DFT results

| Formula | Symmetry | System | Theory | Remark | Result | observed |
|---|---|---|---|---|---|---|
| UBC | Cmcm, no. 63 | +2.4% biaxial strain in the (001) plane | HSE | - | computed VBM–CBM gap 0.0 eV | - |
| IrAgCuAl5 | P3m1 | - | MACE-MPA-0 (machine-learned potential) | - | formation energy from the elements -0.3 eV per atom | - |
| Zr5TaGe4 | P4/m, no. 83 | +2% biaxial strain in the (001) plane | GGA-PBEsol | - | strain energy Es 10.59 meV/atom; average in-plane stress (tensile positive) 4.817 GPa | - |
| L12 Pt3Ag | Pm-3m, no. 221 | +1% uniaxial strain along [110] | SCAN | doubtful | DOS within ~0.2 eV of EF 0.860 states/eV per atom | - |
| cubic Ba2BiTaO6 | Fm-3m, no. 225 | at 5 GPa | N12-SX | - | computed VBM–CBM gap 3.8 eV | Ba2BiTaO6 (R-3): band gap = 3.2 eV (film, 40 nm, optical absorption) |
| Ti3Ru2Ir | P4/mmm, no. 123 | - | r²SCAN | - | V/N 15 A^3/atom | - |
| PuSb | Fm-3m | +0.75% biaxial strain in the (001) plane | PBEsol+SOC | - | DOS within ~0.2 eV of EF 3.493 states/eV per atom; largest local magnetic moment (spin contribution) 4.631 μ_B; maximum on-site orbital magnetic moment (absolute value) 3.006 μ_B | unstrained PuSb (NaCl type, Fm-3m): ordered moment = 0.75 μB (for Pu, ferromagnetic phase) |
| C10H20N6NiO8S2 | P-1, no. 2 | at 1 GPa | r2SCAN+D3(BJ) | without LO-TO splitting | ω_max(Γ) 3340 cm-1 | - |